| compound | space group | system | experiment | theory | average volume per atom [Å³ per atom] |
|---|---|---|---|---|---|
| HfPtS<sub>4</sub> | #1 | pressurized to 1.5 GPa | - | PET-MAD-S 1.6+D3(BJ) (machine-learned potential) | 19.9 |
| CdO | Fm-3m | - | volume 12.94 Å³/atom (diffraction) | LDA+U | 12.6 |
| B<sub>2</sub>V<sub>3</sub> | #127 | - | volume 10.02 Å³/atom (diffraction) | GGA-PBEsol | 9.7 |
| CuGaV<sub>2</sub> | #40 | - | - | r²SCAN | 13.3 |
| Hf2SnV2S10 | P-3m1 | - | - | r2SCAN+rVV10 | 20.6 |
| VNiSi | Pnma | - | - | GGA-PBEsol | 11.9 |
| β1-Cu3Al | Fm-3m | +0.75% biaxial strain in the (110) plane | - | WC | 12.1 |
| Co<sub>2</sub>Ni<sub>3</sub>Pt<sub>3</sub> | #6 | - | - | EAM (force field) | 12.2 |
| SrCaRuH6 | F-43m | - | - | HSE | 11.2 |
| C2H4N2S2 | P21/c | at 2 GPa | - | r2SCAN+D3(BJ) | 10.9 |
| K<sub>2</sub>Pt<sub>4</sub>S<sub>5</sub>Se | #8 | - | - | PET-OMat-S (machine-learned potential) | 24.4 |
| AsB<sub>4</sub>NP<sub>2</sub> | #156 | - | - | r²SCAN | 10.8 |
| lithium aluminum disulfide | #166 | - | - | GGA-PBEsol | 19.2 |
| UCoSn5 | P4/mmm | - | - | DFT-LDA | 21.2 |
| B<sub>3</sub>N<sub>4</sub>Sc | #215 | - | - | HSE | 7.7 |
| BaIn<sub>3</sub>Mg | #119 | - | - | r²SCAN | 29.5 |